Simulation summary

- CsV(SO4)2 (space group P-3): r2SCAN+U magnetization M 0.17 μB/atom
- NH4Fe(HCO2)Cl2 (space group C2/c): r2SCAN+U+rVV10 magnetization M 0.33 μB/atom
- tusionite (MnSn(BO3)2): r2SCAN+U magnetization M 0.00 μB/atom; vs measured: saturation moment per atom 0.502 μB (powder, in a saturating field, 1.8 K, saturation magnetization in fields up to 14 T)
- SrMn3(PO4)3 (space group Imma): r2SCAN+U magnetization M 0.00 μB/atom
- Sr3Fe3TaSi2O14 (space group P321): r2SCAN+U magnetization M 0.22 μB/atom
- Ti2V4O9 (space group P-3c1): r2SCAN+U magnetization M 0.00 μB/atom
- CuZnP2O7 (space group C2): r2SCAN magnetization M 0.00 μB/atom
- CuZrTiO5 (space group P212121): r2SCAN magnetization M 0.00 μB/atom
- CaCu3Pt4O12 (space group Im-3): r2SCAN magnetization M 0.00 μB/atom
- YVO3 (space group C2/c): r2SCAN+U magnetization M 0.00 μB/atom
- Al2VCl8 (space group C2/c): r2SCAN+U+rVV10 magnetization M 0.00 μB/atom
- LaMo3(BO3)4 (space group R32): r2SCAN+U magnetization M 0.00 μB/atom
- Fe(H2PO2)3 (space group R-3): r2SCAN+rVV10 magnetization M 0.00 μB/atom
- Ba3Sn2MoO9 (space group C2/m): r2SCAN+U magnetization M 0.00 μB/atom
- La5Ge2C2 (space group Pbam): r2SCAN magnetization M 0.00 μB/atom
- MnNbF6 (space group P-1): r2SCAN+U magnetization M 0.00 μB/atom
- glaserite-type Rb3NaRu2O8: r2SCAN magnetization M 0.00 μB/atom
- Ca3MnN4 (space group Pnma): r2SCAN magnetization M 0.12 μB/atom
- 6R-TaS2: r2SCAN+rVV10 magnetization M 0.08 μB/atom
- A-site-ordered perovskite BaLaCo2O6 (space group P4/mmm): r2SCAN magnetization M 0.47 μB/atom; vs measured: saturation moment per atom 0.4 μB (5 K, SQUID magnetometry)
- ScRh3O6 (space group Cmmm): r2SCAN magnetization M 0.00 μB/atom
- Al2MoF9 (space group P-3m1): r2SCAN+U magnetization M 0.00 μB/atom
- FeSbO2 (space group R-3m): r2SCAN+U magnetization M 0.00 μB/atom
- GdBiO3 (space group R-3): r2SCAN magnetization M 0.00 μB/atom